Simulation summary

Cs6K4Pd3Pt2C10 (Cm), temperature: 300; HSE06 hybrid DFT; lattice thermal conductivity along the c axis at 300 K (BTE, HSE06) 4.29 W/(m·K)
SrBi6S4 (R-3m); r2SCAN meta-GGA; V/N 30.6 Å^3/atom
Cs3Bi2NbV2O12 (Cc), (22-1)-oriented surface; r2SCAN meta-GGA (remark: perhaps lowered by a distortion); E_surf 0.36 J/m^2
LiAgIn2Te4 (I-4), temperature: 300; r2SCAN meta-GGA; c-axis lattice thermal conductivity at 300 K from the Boltzmann transport equation with r2SCAN 2.54 W/(m·K)
TbGaF4 (Cm), (112)-oriented surface; r2SCAN meta-GGA (remark: perhaps lowered by a distortion); E_surf 0.25 J/m^2
PdSeS (P212121); r²SCAN+rVV10; calculated direct gap Eg^dir 0.87 eV [experiment: PdSeS (alloy, Pbca): band gap = 0.65 eV]
Ba2PtIn2As3 (P-6m2); r²SCAN with spin-orbit coupling; average spin splitting at the Fermi level (r2SCAN) 130 meV
ordered Sn0.5Ge0.5Se2 (I-4); r²SCAN+rVV10; ρ_calc 4.87 g/cc; ΔE vs. competing phases 32 meV atom⁻¹; cohesion energy 3.40 eV atom⁻¹
SrCdO2 (Pnma); r2SCAN meta-GGA; high-frequency dielectric constant ε∞ (r2SCAN) 4.49
CsGe2I6 (Fm-3m); r2SCAN meta-GGA; photon-energy span of the hyperbolic band 0.00 eV; metric chroma (C*) 10; L* value 70; a* (CIE 1976 L*a*b*) -9; yellowness (b*) 3; minimum principal-axis plasma energy ħω_p,min 2.32 eV
Li2CrO3 (C2/m); r²SCAN+U; formation energy from the elements -2.23 eV atom⁻¹
CsIn5(TeO3)4Br8 (P1); r²SCAN+rVV10; shear modulus G 15 GPa; Young modulus 39 GPa
La3Sb5Te12 (R3m); optB86b-vdW; ρ_calc 6.14 g/cc; ΔE vs. competing phases 106 meV atom⁻¹
Ti8NbGa2SbH3 (P4/mmm); DFT (PBEsol); magnetic moment 0.00 μB/atom
NiCrO2 (P21/m); r2SCAN meta-GGA (remark: the magnetic order is undecided); magnetic moment 0.50 μB/atom
ReSi (P-6m2); r2SCAN meta-GGA; formation energy from the elements -0.20 eV atom⁻¹ [experiment: ReSi (P213): formation enthalpy = -52.718 kJ/mol, or -0.2732 eV/atom]
ordered Mg0.75Hg0.25Te (I-42m); HSE06 hybrid DFT; calculated electronic band gap 2.30 eV
Li3(O2)F (R-3m); rev-vdW-DF2; V/N 8.3 Å^3/atom
PbInTeI (R3m), temperature: 300; Boltzmann equation in r²SCAN+rVV10; isotropically averaged lattice contribution to the thermal conductivity at 300 K (vdW-corrected r2SCAN) 0.89 W/(m·K); smallest principal value of the lattice thermal conductivity tensor at 300 K from the Boltzmann transport equation with r²SCAN 0.83 W/(m·K); highest-to-lowest directional ratio of lattice thermal conductivity κl at 300 K obtained by solving the BTE with r2SCAN force constants 1.12; average phonon linewidth-to-frequency ratio at 300 K from the Boltzmann transport equation with r2SCAN 5.30 %; r2SCAN BTE coherent share of κ_lat at 300 K 11.00 %
Rb4Hf2(O2)F10 (C2/m); HSE06 hybrid DFT; calculated direct gap Eg^dir 6.22 eV
WMo2O6 (P-31m); r²SCAN+U with independent particles and r²SCAN+U's gap, at long wavelengths; independent-particle birefringence Δn in the long-wavelength limit 0.076; zero-frequency IPA refractive index n(0) 2.84
Ba6CeO8 (Fm-3m), temperature: 300, mass of: Ba, mass: 226.0; Boltzmann equation in r²SCAN, with Ba's mass set to 226; average lattice thermal conductivity at 300 K (BTE, r2SCAN) with the atomic mass of one element changed 1.56 W/(m·K); maximum directional κL at 300 K from the r2SCAN phonon Boltzmann transport equation with one element's mass modified 1.56 W/(m·K); minimum over directions of the lattice thermal conductivity κl at 300 K from r2SCAN Boltzmann transport with mass substitution on one element 1.56 W/(m·K); lattice thermal conductivity anisotropy κ_max/κ_min at 300 K with one element's mass changed (BTE, r2SCAN) 1.00; mean phonon thermal conductivity of the isotopically pure crystal at 300 K from the Boltzmann transport equation in r2SCAN, with the mass of one element altered 1.56 W/(m·K); r²SCAN BTE mode-averaged phonon linewidth normalized by frequency at 300 K with mass substitution on one element 6.87 %
Mo9Si7 (I-42m); r2SCAN meta-GGA; formation energy from the elements -0.35 eV atom⁻¹
SrCN2 (C2/m); G0W0 from r²SCAN, before the exciton; calculated Eg (G0W0, no excitonic correction) 6.07 eV
CsRbWO2F4 (Ama2); r2SCAN meta-GGA; V/N 18.0 Å^3/atom
BaBS3 (P1); r²SCAN+rVV10; ρ_calc 3.24 g/cc; ΔE vs. competing phases 54 meV atom⁻¹; cohesion energy 4.84 eV atom⁻¹
LiSc3As2TeS (P21/m); r2SCAN meta-GGA; magnetic moment 0.00 μB/atom
CuZn10Mn13Te24 (C222); a learned potential, at 300 K with vibrations, on a structure that the potential relaxed and DFT didn't; finite-temperature volume V at 300 K (MLIP, vibrations included) 30.18 Å^3/atom
thortveitite-type Zn2P2O7; HSE06 hybrid DFT; calculated electronic band gap 5.89 eV
BaIn2P2 (R-3m); r²SCAN+rVV10; shear modulus G 34 GPa; Young modulus 86 GPa
Zr4Si7 (P-4m2); r2SCAN meta-GGA; V/N 16.9 Å^3/atom
AgTaSi2O7 (P4bm); r2SCAN meta-GGA; formation energy from the elements -2.64 eV atom⁻¹